Calculations on AlN7O2Si5Sr (P1) with r2SCAN yield a mean Bader charge (Sr) of 1.65 e, a mean Bader charge (Al) of 2.53 e, a mean Bader charge (Si) of 3.22 e, a mean Bader charge (O) of -1.71 e and a mean Bader charge (N) of -2.41 e.
Calculations on Au4GeInSb2 (Fmmm) with r2SCAN yield an interband ε2 (0.5 eV) of 62, an interband ε2 (0.75 eV) of 38, an interband ε2 (1 eV) of 33, an interband ε2 (1.25 eV) of 34, an interband ε2 (1.5 eV) of 25 and an interband ε2 (2 eV) of 28.
Calculations on Zr3SbN (Cmcm) with r2SCAN yield a shear modulus of 72.0 GPa, a Young's modulus of 186 GPa, a Poisson ratio of 0.29, a density of 7.46 g/cm³, a hydrostatic bulk modulus of 147 GPa and a universal anisotropy index of 0.63.
Calculations on Ca12SnZn6 (Im-3) with r2SCAN yield a mean Bader charge (Ca) of 1.22 e, a mean Bader charge (Zn) of -1.85 e and a mean Bader charge (Sn) of -2.92 e.
With r²SCAN+rVV10, we obtain for Ba4I4Pd (C2/m) (remark: metallic, and in good metals electrons carry most of the heat) a bulk over shear modulus of 2.30, a longitudinal sound speed of 2.12 km/s, a transverse sound speed of 1.11 km/s, a mean sound speed of 1.24 km/s, a Debye temperature of 104 K and a minimum lattice thermal conductivity of 0.19 W/(m K).
Calculations on AsS4Sc8Se3 (R-3m) with r2SCAN yield an interband ε2 (0.5 eV) of 38, an interband ε2 (0.75 eV) of 16, an interband ε2 (1 eV) of 19, an interband ε2 (1.25 eV) of 15, an interband ε2 (1.5 eV) of 9.2 and an interband ε2 (2 eV) of 4.3.
With r²SCAN+rVV10, we obtain for C8H10FeO4 (P-1) an elastic constant (C45) of -0.5 GPa, an elastic constant (C46) of -2.2 GPa and an elastic constant (C56) of 1.6 GPa.
With r²SCAN+rVV10, we obtain for HI3Zr (Ima2) a nearest neighbours (Zr–H) of 1.92 Å, a nearest neighbours (Zr–I) of 2.74 Å and a nearest neighbours (H–I) of 2.89 Å.
With HSE06, we obtain for CdCsO4P (P21) a computed least direct gap of 4.74 eV and a computed band gap with spin-orbit coupling of 4.71 eV.
Experimentally, C4H4Li2O6 (C2221) has a volume of 9.54 Å³/atom (120 K, diffraction). With r²SCAN+rVV10, we obtain for C4H4Li2O6 (C2221) a volume of 9 Å³ per atom.
Calculations on Ga12Pd6Sr (R-3m) with r2SCAN yield an interband ε2 (3 eV) of 12 and an interband ε2 (5 eV) of 6.6.
With r²SCAN+U, we obtain for Fe4MgO16P4 (P-1) a field gradient Vzz (Mg) of 1.73 ×10²¹ V/m², a field gradient's asymmetry (Mg) of 0.95, a quadrupole coupling size (Mg) of 8.32 MHz and a highest NQR line (Mg) of 2.22 MHz.